Calculated properties

Crystal  Space group  Case  Method  Result  observed
Sn5Rh2Ni2Mg3  R3m, No. 160  -  r²SCAN  calculated band gap 0.00 eV  -
PtScB4  Cmmm, No. 65  -  r²SCAN  net magnetization 0.00 Bohr magnetons per atom  -
ThPd2Si2  I4/mmm  -  r²SCAN  net magnetization 0.00 Bohr magnetons per atom  -
Al2NiNd  Cmcm, No. 63  -  r²SCAN  ρ_calc 5.61 g/cm^3; energy above the lowest-energy combination of other phases -22 meV atom⁻¹; density of states at the Fermi energy 0.45 per eV per atom  -
RuBaGe  Cmcm, No. 63  -  a learned potential, which relaxed it where DFT didn't  V (MLIP-relaxed) 29.93 A^3/atom; formation energy ΔEf predicted by a machine-learned interatomic potential (MLIP) for its own relaxed structure -0.427 eV per atom; energy above hull after MLIP-only relaxation 38 meV atom⁻¹  -
3C-SiC, doped with 10^19 cm⁻³ Ga, grown at 2200 °C with anion share 1  -  -  Ours   (r2SCAN)  decimal logarithm of the hole number density per cubic centimetre 18.62; acceptor ionization energy 0.123 eV; supersaturation of the dopant -0.641 eV  -
TaSbO4  C2/c, No. 15  -  r²SCAN  ρ_calc 7.41 g/cm^3; energy above the lowest-energy combination of other phases 6 meV atom⁻¹; cohesive energy 6.06 eV per atom  TaSbO4 (stibiotantalite, Pna21): density 7.5 g/cm³
crystal of AlSb with zinc doping of 10^20.62 per cm³, thermally annealed at 400 °C following 700 °C growth at anion share 0.66 under hydrogen at 10^−1 bar  -  -  VASP (PBEsol with hybrid band edges)  decimal logarithm of the hole number density per cubic centimetre 19.82; log10 of the compensating charge concentration in cm⁻³ 20.08; supersaturation of the dopant 0.181 eV  -
RuLiGe  Cmcm, No. 63  (010) face  PET-MAD, on a structure that it relaxed and DFT didn't  adsorption energy of atomic hydrogen with the structure optimized and evaluated by a machine-learning potential -0.03 eV  -
InScO3  R3c, No. 161  -  HSE  calculated band gap 4.44 eV  -
Lu6Ge4O17  P2/c  -  r²SCAN  hydrogenic donor ionization energy ED 75.27 meV; donor Bohr radius 9.4 Å; static dielectric constant for point-charge screening 10.3  -
CH3-functionalized Si surface made up of H-Si-Si-CH3 dimers  -  -  r2SCAN ΔSCF with a full core hole  Si 2p XPS shift of the right-hand atom 0.31 eV  -
antifluorite disodium sulfide  -  -  r²SCAN  volume 23.0 A^3/atom  volume 23.39 Å³/atom (diffraction)
Pb2Na2S3  I213, No. 199  -  r²SCAN  ρ_calc 5.33 g/cm^3; cohesive energy 3.29 eV per atom  -
ordered Na2Mg0.5Hg0.5F4  P2/m, No. 10  -  HSE  calculated smallest direct band-gap energy Eg,dir 4.70 eV  -
CuTe2Br  P21/c  neutral Cu vacancy  r2SCAN+rVV10  formation energy of a vacancy of the most electropositive element 0.76 eV; vacancy-induced change in total magnetic moment 0.00 Bohr magnetons  -
AlIn3As4 at +1.1% strain  -  -  VASP (HSE06, coarse mesh)  log₁₀ Cn (direct Auger) -30.03 cm⁶/s; log₁₀ C_hhe (direct) -28.48 cm⁶/s; height of the lowest X or L valley 0.821 eV  -
InNi4La  Cmmm, No. 65  -  r²SCAN  formation energy per atom -0.28 eV per atom  -
Al4Pu  I4/mmm, No. 139  H_i  r²SCAN  H binding energy (one added atom) -0.24 eV; lattice volume expansion due to a single hydrogen interstitial 1.5 Å3; difference in total cell magnetic moment (with minus without one interstitial H atom) 0.21 Bohr magnetons  -
Σ5(310) iridium grain boundary containing two O impurity atoms  -  -  Ours   (PBE)  excess energy per unit grain boundary area -0.818 J m⁻²; average segregation energy -1.75 eV per solute; excess free volume per unit boundary area 1.12 Å  -
Ti3As2S6  R-3m, No. 166  element: As  r2SCAN+rVV10  principal EFG component Vzz at As -5.38 10²¹ V/m²; field-gradient asymmetry (Vxx − Vyy)/Vzz at the As nucleus 0.00; arsenic-75 nuclear quadrupole coupling 40.5 MHz; As-75 NQR line position 20.2 MHz  -
tetragonal zircon bismuth orthovanadate  I41/amd, No. 141  -  r²SCAN  volume 14.3 A^3/atom  volume 14.63 Å³/atom (diffraction)
ZrHf2TlS6  C2/m, No. 12  (001) face  r²SCAN  surface energy γ 0.11 J m⁻²  -
CuLuS2  P3m1, No. 156  -  r²SCAN  formation energy per atom -1.56 eV per atom  -